| compound | space group | system | method | remark | largest on-site spin moment [μ_B] | experiment |
|---|---|---|---|---|---|---|
| CFe4 | Pm-3m | - | LDA | - | 2.686 | - |
| AgZr2 | - | thin (001)-oriented layer, around 12 angstroms thick, outermost zirconium swapped out for titanium | PBEsol | - | 1.213 | - |
| AlV3 | Pm-3n | - | PBEsol | - | 0.196 | - |
| AgMnPO4 | P-1 | - | TPSS | - | 4.537 | - |
| GeO8Sn3 | Immm | substitutional N impurity at the O site (N_O) (site 3 of 3), 1 in every 16 substituted | PBE | - | 0.929 | - |
| chromium(II) fluoride(010) surface | P21/c | 9.3 Å thin film | PBE+U | - | 3.840 | - |
| O4TiW(100) surface | Imm2 | 4.0 Å thin film | PBE | - | 0.937 | - |
| Ca3MnO4(010) surface | C2/m | 6.6 Å thin film | PBE+U | - | 4.510 | - |
| FeNi | - | thin (110)-oriented layer, thickness ≈ 9 Å, indexed as {100} in the underlying cubic cell, Ru substituted for the outermost Fe | PBE | - | 2.752 | - |
| dwornikite (H2NiO5S) | - | - | PBE | - | 1.637 | - |
| Br3Cl3CrV | - | 2D form | HSE06 | - | 3.039 | - |
| Br11Cl4Li16S | P1 | - | r2SCAN+D3(BJ) | - | 0.429 | - |
| alpha-germanium nitride | - | neutral Ge vacancy (V_Ge) (site 2 of 2), 28-atom supercell | PBEsol | doubtful | 0.660 | - |
| BaLaO6RuSr | R3 | - | HSE06@PBE | - | 1.995 | - |
| M'-yttrium tantalate | - | neutral H at an interstitial site (H_i), 24-atom supercell | PBE | doubtful | 0.186 | - |
| Li2FeCoO4 | C2/m | (010) surface, 4.2 Å film | PBEsol | - | 2.734 | - |
| Ti2NbVO8 | P1 | neutral H interstitial, 36-atom cell | r2SCAN | - | 1.392 | - |
| lead iron tantalate | Fm-3m | - | PBE | not the ground state | 3.988 | Pb2FeTaO6 (alloy, R3m): ordered moment 3.08 μB (for Fe, 10 K, neutron powder diffraction) |
| Ba2O6RuSn | Fm-3m | - | r2SCAN | - | 1.215 | - |
| CrCsP2Te7 | C2 | - | PBE | - | 2.828 | - |
| Ge3N8Si3 | P-6 | substitutional C impurity at the N site (C_N) (next to 3 Si), 1 in every 16 substituted | mBJ | - | 0.420 | - |
| ClINi | R3m | 2D form, 2-layer-thick film | rev-vdW-DF2 | - | 1.284 | - |
| O3-NaCrO2 | R-3m | - | PBEsol | not the ground state | 2.423 | - |
| CrGeTe2 | - | (10-10) film, about 11 Å thick (on the ordered crystal's own axes) | HSE06 | - | 3.880 | - |
| Mn2O6SnZr | R3 | - | PBEsol | not the ground state | 4.307 | - |
| willemite-II silicon nitride | - | substitutional Ga impurity at the Si site (Ga_Si), 1 in every 12 substituted | PBEsol | - | 0.070 | - |
| AgORb | I4/mmm | substitutional Co impurity at the Ag site (Co_Ag), 1 in every 12 substituted | PBEsol | - | 1.763 | - |
| shandite-type Co3S2Sn2 | - | - | PBEsol | doubtful: the moment doesn't fit the electron count, so bands are partly filled on this k-mesh | 0.307 | ordered moment 0.3 μB (rhombohedral shandite, for Co, earlier transport measurements as cited) |
| nickel metavanadate | C2/m | 2D form, 2-layer-thick film | LDA | - | 1.465 | - |
| HfO4V(100) surface | P21 | 14.4 Å thin film | PBEsol | - | 1.027 | - |
| tin diselenide | - | substitutional Br impurity at the Se site (Br_Se) in a sheet, Br doping level: 7.14% | HSEsol | - | 0.074 | - |
| YNiO3 | Pnma | - | PBE | - | 0.776 | YNiO3 (monoclinic perovskite, P21/c): ordered moment 0.7 μB (for Ni, Ni4+ site of charge-disproportionated structure) |